Simulation summary

## MoSi2-type Ti2Zn
MS0 results
calculated band gap: 0.00 eV

## Co3InAl2 in P4/mmm
DFT (LDA) results
calculated band gap: 0.00 eV

## Sr2Ca2Mg2AsP3 in Cm, shear strain of +0.75% between the [001] and [010] directions
BEEF-vdW results
calculated band gap: 1.26 eV

## Hf2ZrGeO8 in I-4
PBEsol0 results
calculated band gap: 6.80 eV

## C2F6S in P21/m, at 3 GPa
r2SCAN+rVV10 results
calculated band gap: 5.30 eV

## GaAs, +1% (110) biaxial strain
DFT (PBEsol) results
calculated band gap: 0.23 eV
measured: unstrained GaAs (sphalerite, F-43m): band gap = 1.42 eV (298 K)

## Cu3BS4 in I-42m
DFT (PBEsol) results
calculated band gap: 0.00 eV

## BaSeSO6 in R3, +1.6% biaxial strain in the (0001) plane
DFT (LDA) results
calculated band gap: 3.95 eV

## YZnNiPb2 in I-4m2
hybrid DFT (HSE06) results
calculated band gap: 0.00 eV

## BiMoN3 in Pmc21
DFT (LDA) results
calculated band gap: 0.85 eV

## KTaO3 in Amm2
hybrid DFT (HSE06) results
calculated band gap: 3.52 eV
measured: KTaO3 (perovskite, Pm-3m): band gap = 3.6 eV

## TiO2 in C2/m
DD-r2SCANH results
calculated band gap: 4.34 eV
measured: TiO2 (phase not stated): band gap = 3.03 eV (0 K, direct)

## CaAg2Si2 in I4/mmm
DFT (LDA) results
calculated band gap: 0.00 eV

## hcp Rh
LDA+SOC results
calculated band gap: 0.00 eV
measured: Rh (Fm-3m): band gap = 0 eV (a metal, no gap)

## CeCoGe3 in I4mm, -0.5% uniaxial strain along [100]
hybrid DFT (HSE06) results
calculated band gap: 0.00 eV
measured: unstrained CeCoGe3 (I4mm): band gap = 0 eV (a metal, no gap)

## cinnabar (HgS), shear strain of +2.25% between the [0001] and [1-100] directions
HSE06+D3 results
calculated band gap: 2.57 eV
measured: unstrained HgS (red HgS, P3121): band gap = 2.1 eV

## Mg2HfTiN4 in P2/m, +1.5% uniaxial strain along [001], other dimensions held
hybrid DFT (HSE06) results
calculated band gap: 1.65 eV

## KY2F7 in Cmmm, keeping the KSc2F7 lattice
DD-r2SCANH+SOC results
calculated band gap: 11.66 eV

## Ba2SrCl6 in P-62m, shear strain of +1.5% between the [1-100] and [0001] directions
DFT (r2SCAN) results
calculated band gap: 4.90 eV

## Rb2K3NaF6 in C2
DFT (PBEsol) results
calculated band gap: 5.22 eV

## Hf2WAu in P4/mmm
hybrid DFT (HSE06) results
calculated band gap: 0.00 eV

## HfS in F-43m
hybrid DFT (HSE06) results
calculated band gap: 0.00 eV

## fergusonite LuNbO4 in C2/c, +2% biaxial strain in the (001) plane
PBEsol0+SOC results
calculated band gap: 6.08 eV

## InAl3P3As in Amm2
DD-RSH-CAM results
calculated band gap: 1.62 eV